Formula  Symmetry  Case  Functional  Remark  Result  expt.
MgCdZnO3  C2/m  -  r2SCANh  -  calculated width of the largest electronic gap close to E_F 2.105 eV; calculated gap between the highest occupied and lowest unoccupied levels 2.105 eV  -
trigonal Zn₃Cd₅S₇Se  No. 156  iodine at the sulfur position (site 5 of 7), 1 in 21  HSE06  -  calculated width of the largest electronic gap close to E_F 1.441 eV; calculated gap between the highest occupied and lowest unoccupied levels 0.000 eV  -
rock-salt RaO  -  lanthanum at the radium position, 1 in 16  HSE06  -  calculated width of the largest electronic gap close to E_F 3.061 eV; calculated gap between the highest occupied and lowest unoccupied levels 0.000 eV  -
rhombohedral Al₆Ge₅  No. 167  selenium at the germanium position (4-fold site), 1 in 30  HSE06  -  calculated width of the largest electronic gap close to E_F 0.416 eV  -
tetragonal Cd₂SSe  No. 115  phosphorus at the selenium position, 1 in 8  RS-DDH  doubtful: the cells may be in different spin or electronic states, so their differences needn't come from the stated change  calculated width of the largest electronic gap close to E_F 0.980 eV  -
tetragonal NiRb₂F₅  No. 123  cesium at the rubidium position, 1 in 8  r2SCAN+rVV10  -  calculated width of the largest electronic gap close to E_F 0.576 eV; calculated gap between the highest occupied and lowest unoccupied levels 0.576 eV  -
tetragonal Zn₂BeMgO₄  No. 121  neutral beryllium on the magnesium site, 40-atom cell  r²SCAN  -  calculated width of the largest electronic gap close to E_F 2.735 eV; calculated gap between the highest occupied and lowest unoccupied levels 2.735 eV  -
monoclinic BeMgSe₂  No. 8  chlorine at the selenium position (next to 1 Be), 1 in 24  PBEsol  -  calculated width of the largest electronic gap close to E_F 1.857 eV; calculated gap between the highest occupied and lowest unoccupied levels 0.465 eV  -
monoclinic Pb₄S₃Te  No. 8  -  r²SCAN  -  calculated width of the largest electronic gap close to E_F 0.595 eV; calculated gap between the highest occupied and lowest unoccupied levels 0.595 eV  -
alpha-PbO2-type SnO₂  -  silver at the tin position, 1 in 8  GW (G0W0 from r2SCAN)  -  calculated width of the largest electronic gap close to E_F 1.353 eV; calculated gap between the highest occupied and lowest unoccupied levels 1.353 eV  SnO2 (Pbcn): band gap 3.74 eV (film, optical transmission)
Ti₃ZrSe₈  -  aluminum at the titanium position in a sheet, 1 in 9  HSE06  -  calculated width of the largest electronic gap close to E_F 0.353 eV; calculated gap between the highest occupied and lowest unoccupied levels 0.000 eV  -
orthorhombic WCaSr₂N₄  No. 31  -  PBEsol  -  calculated width of the largest electronic gap close to E_F 2.137 eV; calculated gap between the highest occupied and lowest unoccupied levels 2.137 eV  -
triclinic Ba₄BO₇  No. 1  far pair  r2SCAN+D4  -  calculated width of the largest electronic gap close to E_F 2.176 eV; calculated gap between the highest occupied and lowest unoccupied levels 0.129 eV  -
triclinic TiTl₃OF₅  No. 1  -  SCAN+rVV10  -  calculated width of the largest electronic gap close to E_F 3.984 eV; calculated gap between the highest occupied and lowest unoccupied levels 3.984 eV  -
kesterite-type SnCu₂MgSe₄  -  -  r²SCAN  -  calculated width of the largest electronic gap close to E_F 0.275 eV; calculated gap between the highest occupied and lowest unoccupied levels 0.267 eV  -
monoclinic Sb₂AsS₂  No. 12  -  r2SCAN0  -  calculated width of the largest electronic gap close to E_F 1.410 eV; calculated gap between the highest occupied and lowest unoccupied levels 1.410 eV  -
monoclinic Tl₃AgTe₂  No. 14  neutral tellurium on the silver site, 24-atom cell  HSE06  -  calculated width of the largest electronic gap close to E_F 0.542 eV; calculated gap between the highest occupied and lowest unoccupied levels 0.000 eV  -
orthorhombic Hg₂Cd₄S₃Se₃  No. 25  phosphorus at the selenium position (site 1 of 3), 1 in 6  r²SCAN  -  calculated width of the largest electronic gap close to E_F 0.540 eV; calculated gap between the highest occupied and lowest unoccupied levels 0.000 eV  -
Ga2PSb  P1  -  HSE06  -  calculated width of the largest electronic gap close to E_F 1.051 eV; calculated gap between the highest occupied and lowest unoccupied levels 1.051 eV  -
rhombohedral Y₃LaO₆  No. 146  -  r2SCAN-L  -  calculated width of the largest electronic gap close to E_F 4.448 eV; calculated gap between the highest occupied and lowest unoccupied levels 4.448 eV  -
cubic SiC₂N₄  No. 224  nickel at the carbon position, 1 in 16  PBEsol  -  calculated width of the largest electronic gap close to E_F 2.864 eV; calculated gap between the highest occupied and lowest unoccupied levels 1.292 eV  -
AlBr4  P-1  Cl substituting for Br (site 2 of 4), 12.5% Cl  SCAN0  -  calculated width of the largest electronic gap close to E_F 4.526 eV; calculated gap between the highest occupied and lowest unoccupied levels 4.526 eV  -
tetragonal Al₂AgLiSe₄  No. 82  tin at the aluminum position (site 2 of 2), 1 in 8  HSE06  -  calculated width of the largest electronic gap close to E_F 1.392 eV; calculated gap between the highest occupied and lowest unoccupied levels 0.338 eV; M_tot per cell 0.998 μB; largest local magnetic moment (spin contribution) 0.188 μB  -
trigonal MnBaS₂O₈  No. 150  neutral manganese on the sulfur site, 36-atom cell  HSE06  -  calculated width of the largest electronic gap close to E_F 2.193 eV; calculated gap between the highest occupied and lowest unoccupied levels 0.671 eV; M_tot per cell 16 μB; largest local magnetic moment (spin contribution) 4.473 μB  -
orthorhombic SrO₂  No. 63  -  evGW@r2SCAN  -  calculated width of the largest electronic gap close to E_F 6.224 eV; calculated gap between the highest occupied and lowest unoccupied levels 6.224 eV  -
Ruddlesden-Popper ZrBa₂O₄  -  strontium at the barium position, 1 in 10  r²SCAN  -  calculated width of the largest electronic gap close to E_F 3.643 eV; calculated gap between the highest occupied and lowest unoccupied levels 3.643 eV  -
kieserite-type H₂MnSeO₅  -  neutral manganese vacancy, 36-atom cell  DD-RSH-CAM  not the ground state; doubtful  calculated width of the largest electronic gap close to E_F 4.659 eV  -
orthorhombic CN  No. 58  -  HSE06  -  calculated width of the largest electronic gap close to E_F 5.359 eV; calculated gap between the highest occupied and lowest unoccupied levels 5.359 eV  -
K3MnH5  I4/mcm  neutral Mn interstitial, 36-atom cell  DD-RSH-CAM  not the ground state; doubtful  calculated width of the largest electronic gap close to E_F 1.949 eV  -
Ag2Mo2O7  P-1  Mn substituting for Ag (5-fold site), 1 in 8  r2SCAN+rVV10  doubtful: the moment doesn't fit the electron count, so bands are partly filled on this k-mesh  calculated width of the largest electronic gap close to E_F 1.147 eV; calculated gap between the highest occupied and lowest unoccupied levels 0.000 eV  undoped Ag2Mo2O7 (P-1): band gap 2.63 eV (diffuse reflectance)
monoclinic NbOI₃  No. 5  molybdenum at the niobium position, 1 in 6  SCAN+rVV10  -  calculated width of the largest electronic gap close to E_F 0.904 eV; calculated gap between the highest occupied and lowest unoccupied levels 0.904 eV  -
half-Heusler PtTiGe  No. 216  cobalt at the titanium position, 1 in 8  PBE0  doubtful: the moment doesn't fit the electron count, so bands are partly filled on this k-mesh  calculated width of the largest electronic gap close to E_F 1.238 eV; calculated gap between the highest occupied and lowest unoccupied levels 0.000 eV; M_tot per cell 4.25 μB; largest local magnetic moment (spin contribution) 2.507 μB  -